Computed values

Q: What does r2SCAN meta-GGA give for the vanadium carbide V2C (space group Pbcn)?
A: The unit-cell edge length a is 4.511 Å, the length of lattice vector b is 5.738 Å and the lattice parameter c is 5.002 Å.
In the lab, V2C (Pbcn) shows a = 4.567, b = 5.744, c = 5.026 Å (diffraction, on the paper's own axes).

Q: What does B3LYP give for the niobium carbide Nb2C (space group Pnma)?
A: The unit-cell edge length a is 11.040 Å, the length of lattice vector b is 3.101 Å and the lattice parameter c is 5.000 Å.

Q: What does BLYP give for the silver indium telluride AgInTe2 (space group I-42d)?
A: The unit-cell edge length a is 6.732 Å and the lattice parameter c is 13.305 Å.
In experiments on AgInTe2 (I-42d), a = 6.42, c = 12.59 Å (chalcopyrite, 298 K).

Task: estimate the DFT (PBEsol) result for full-Heusler SnNbNi2.
Answer: unit-cell edge length a 6.118 Å
In the lab, it shows a = 6.162 Å (AlCu2Mn type, powder).

Q: What does r2SCAN0 give for the barium gadolinium zinc oxide BaGd2ZnO5 (space group Pnma)?
A: The unit-cell edge length a is 12.433 Å, the length of lattice vector b is 5.748 Å and the lattice parameter c is 7.133 Å.
Experimentally, BaGd2ZnO5 (Pnma) has a = 12.494, b = 5.774, c = 7.157 Å (diffraction, on the paper's own axes).

Task: estimate the optB86b-vdW result for A15 GaV3 (space group Pm-3n).
Answer: unit-cell edge length a 4.747 Å
When it is measured, a = 4.826 Å.

Q: What does MS2 give for marcasite-type OsP2?
A: The unit-cell edge length a is 5.088 Å, the length of lattice vector b is 5.896 Å and the lattice parameter c is 2.914 Å.
When it is measured, a = 5.084, b = 5.874, c = 2.904 Å (120 K, diffraction, on the paper's own axes).

Task: estimate the SCAN result for α-MgH2 (space group P42/mnm).
Answer: unit-cell edge length a 4.468 Å and lattice parameter c 2.983 Å
When it is measured, a = 4.52, c = 3.025 Å (β, rutile type).

Task: estimate the rev-vdW-DF2 result for intermetallic Fe2MnGa (space group Fm-3m).
Answer: unit-cell edge length a 5.650 Å

Task: estimate the HSE06 hybrid DFT result for aragonite-type SrCO3.
Answer: unit-cell edge length a 6.095 Å and lattice parameter c 8.428 Å
As measured, SrCO3 (Pnma) has a = 6.027, b = 5.107, c = 8.414 Å (diffraction, on the paper's own axes).

Q: What does DFT-LDA give for lacunar spinel V4AlS8 (space group F-43m)?
A: The unit-cell edge length a is 9.421 Å.
Experimentally, V4AlS8 (F-43m) has a = 9.656 Å (X-ray powder diffraction).

Q: What does r2SCAN+rVV10 give for the lutetium nickel carbide LuNiC2 (space group Amm2)?
A: The unit-cell edge length a is 3.440 Å, the length of lattice vector b is 4.448 Å and the lattice parameter c is 5.910 Å.
Measurements on it find a = 3.447, b = 4.473, c = 5.979 Å (orthorhombic CeNiC2-type, Amm2 setting, powder XRD, on the paper's own axes).

Task: estimate the DFT (PBEsol) result for β-AlLi.
Answer: unit-cell edge length a 6.321 Å
As measured, it has a = 6.38 Å (δ (B32)).

Task: estimate the PBE0 result for the rubidium gold chloride RbAuCl4 (space group C2/c).
Answer: unit-cell edge length a 12.656 Å, length of lattice vector b 6.017 Å, lattice parameter c 10.276 Å and β angle 101.89 deg
Measurements on it find b = 5.902 Å (crystal structure determination, on the paper's own axes).

Task: estimate the vdW-DF3-opt2 result for the europium zinc phosphide EuZn2P2 (space group P-3m1).
Answer: unit-cell edge length a 4.055 Å and lattice parameter c 6.786 Å
When it is measured, a = 4.078, c = 6.983 Å (15 K, powder XRD).

Q: What does r2SCAN+rVV10 give for AuGa2 (space group Fm-3m)?
A: The unit-cell edge length a is 6.069 Å.
Experimentally, AuGa2 (Fm-3m) has a = 6.07 Å (fluorite type (C1)).

Task: estimate the revTPSS result for Rb2CO3 (space group P21/c).
Answer: unit-cell edge length a 5.911 Å, length of lattice vector b 10.057 Å, lattice parameter c 7.694 Å and β angle 96.18 deg

Q: What does DFT (PBE) give for Magnéli phase V5O9 (space group P-1)?
A: The unit-cell edge length a is 5.510 Å, the length of lattice vector b is 7.055 Å, the lattice parameter c is 8.402 Å and the β angle is 75.23 deg.
In experiments on V5O9 (P-1), a = 5.47 Å (four-circle X-ray diffraction, on the paper's own axes).

Task: estimate the BEEF-vdW result for beta-K2SO4-type Tl2SeO4 (remark: it relaxed far from the starting structure).
Answer: unit-cell edge length a 8.315 Å, length of lattice vector b 6.113 Å and lattice parameter c 11.908 Å
In experiments on it, a = 7.927, b = 6.086, c = 10.934 Å (291 K, diffraction, on the paper's own axes).

Q: What does r2SCANh give for the europium iridium silicide EuIr2Si2 (space group I4/mmm)?
A: The unit-cell edge length a is 4.099 Å and the lattice parameter c is 10.195 Å.
Experiment gives EuIr2Si2 (I4/mmm) a = 4.066, c = 10.022 Å (10 K, synchrotron powder diffraction).

Q: What does vdW-DF2 give for hcp Hf?
A: The unit-cell edge length a is 3.249 Å and the lattice parameter c is 5.136 Å.
In experiments on Hf (P63/mmc), a = 3.195, c = 5.051 Å (α).

Q: What does B3LYP give for perovskite ZnKF3?
A: The unit-cell edge length a is 4.106 Å.
In experiments on it, a = 4.055 Å.

Q: What does vdW-DF2 give for As2O5 (space group P212121)?
A: The unit-cell edge length a is 4.815 Å, the length of lattice vector b is 8.742 Å and the lattice parameter c is 8.990 Å.
In experiments on it, a = 4.626, b = 8.45, c = 8.646 Å (diffraction, on the paper's own axes).

Q: What does B3LYP give for cubic Y2O3 (space group Ia-3)?
A: The unit-cell edge length a is 10.676 Å.
Experiment gives it a = 10.61 Å (cubic bixbyite, ceramic, 300 K, XRD).

Task: estimate the DFT (PBE) result for BaV2O8Se (space group Pnma).
Answer: unit-cell edge length a 14.264 Å, length of lattice vector b 5.421 Å and lattice parameter c 9.264 Å
In the lab, BaV2O8Se (Pnma) shows a = 13.929, b = 5.379, c = 8.985 Å (296 K, diffraction, on the paper's own axes).

Task: estimate the HSE06 hybrid DFT result for the potassium antimonide KSb (space group P21/c).
Answer: unit-cell edge length a 7.274 Å, length of lattice vector b 6.986 Å, lattice parameter c 13.519 Å and β angle 115.25 deg
In the lab, it shows a = 7.156, b = 6.917, c = 13.355 Å (diffraction, on the paper's own axes).

Task: estimate the r2SCAN meta-GGA result for ScSI (space group Pmmn).
Answer: unit-cell edge length a 3.924 Å, length of lattice vector b 5.083 Å and lattice parameter c 9.357 Å

Task: estimate the BEEF-vdW result for C15 Ir2Ho.
Answer: unit-cell edge length a 7.578 Å
Experimentally, Ir2Ho (Fd-3m) has a = 7.49 Å (C15 Cu2Mg type).

Q: What does r2SCAN meta-GGA give for ZnB12O24H10 (space group P21/c)?
A: The unit-cell edge length a is 11.516 Å, the length of lattice vector b is 8.577 Å, the lattice parameter c is 8.665 Å and the β angle is 102.39 deg.

Q: What does DFT (PBEsol) give for chalcopyrite MnGeAs2?
A: The unit-cell edge length a is 5.730 Å and the lattice parameter c is 10.916 Å.

Task: estimate the r2SCAN+D4 result for SbSeI (space group Pnma).
Answer: unit-cell edge length a 8.915 Å, length of lattice vector b 4.149 Å and lattice parameter c 10.544 Å
Experiment gives it a = 8.708, b = 4.131, c = 10.422 Å (on the paper's own axes).

Task: estimate the PBE0 result for AlB2-type ScB2.
Answer: unit-cell edge length a 3.135 Å and lattice parameter c 3.510 Å
Experimentally, it has a = 3.148 Å (AlB2 type, X-ray powder diffraction).